In experiments on TiO2 (anatase, I41/amd) at ambient pressure, the smallest direct gap is 3.98 eV (experiment quoted from earlier work). When anatase TiO2 [I4_1/amd, #141] (under 6 GPa) is calculated with GFN1-xTB (tight binding), the theoretical smallest direct gap is 1.730 eV. We ran MACE-MPA-0+D3(BJ) (machine-learned potential) on YGaO3 [C2/m, #12] and found that its formation enthalpy is -2.9 eV/atom. We ran PBEsol on PbSnO3 [I4/m] (-2% biaxial strain in the (001) plane) and found that its strain energy is 2.812 meV/atom and its average in-plane stress (σ_xx + σ_yy)/2 (tensile > 0) is -1.067 GPa. We ran PBE on ordered Sc0.25Ga0.25Al0.5N [Pm, #6] (-0.8% isotropic strain within the (001) plane) (remark: without LO-TO splitting) and found that its highest optical phonon frequency at Γ is 707 cm⁻¹. We ran HSE06 on ordered In0.6Ga0.4P0.6As0.4 [Imm2, #44] and found that its theoretical VBM–CBM gap is 1.2 eV. When HfZrS4 [P-4m2] is calculated with PET-OMat-S (machine-learned potential), the cell volume per atom is 21 Å^3/atom. We ran PBEsol on CuIn3As2Se2 [P-4m2, #115] (+3% [110] uniaxial strain, lateral dimensions fixed) and found that its mean nearest-neighbour (NN) spacing is 2.568 Å, its shortest Se–neighbor distance in the first coordination shell is 2.445 Å and its largest Se–ligand distance in the first coordination shell is 2.664 Å. We ran HSE06 on ordered Hf0.5Ti0.5O2 [Pmc2_1, #26] (-0.75% isotropic strain within the (100) plane) and found that its theoretical smallest direct gap is 4.670 eV. When SrFeZrTiO6 [F-43m, #216] (keeping the SrCaZrTiO6 lattice) is calculated with PBE, the mean nearest-neighbour (NN) spacing is 2.148 Å and the average nearest-neighbor distance at the 12-coordinate Fe site is 2.853 Å. We ran PBE on PbRuO3 [R3m, #160] (keeping the PbZrO3 lattice) (remark: doubtful) and found that its N(E) within ~0.2 eV of E_F is 0.528 states/eV per atom and its spin polarisation in the vicinity of the Fermi level is -51.02 %. When wurtzite CdTe [P6_3mc, #186] (uniaxial [1-100] strain of +1%) is calculated with PET-OMat-S+D3(BJ) (machine-learned potential), the strain energy is 0.371 meV/atom and the uniaxial normal stress (compression negative) is 0.344 GPa. When InGa2BSb4 [P3m1, #156] is calculated with r2SCAN, the cell volume per atom is 28 Å^3/atom. We ran PBE+U on Ba2FeHg2F10 [C2/m, #12] and found that its cell volume per atom is 16 Å^3/atom. When ordered Sn0.2Si0.8C [I-4m2, #119] (shear strain of +3.38% between the [110] and [001] directions) is calculated with r2SCAN, the effective mass of electrons is 0.30 mₑ. When TiFePb [P-62m, #189] (under 2 GPa) is calculated with LDA, the N(E) within ~0.2 eV of E_F is 0.943 states/eV per atom, the spin polarisation in the vicinity of the Fermi level is -45.23 % and the maximum site-projected spin moment is 1.929 μ_B. When YRu2P2 [I4/mmm] (+1% uniaxial strain along [001]) is calculated with LDA (VWN), the N(E) within ~0.2 eV of E_F is 0.376 states/eV per atom.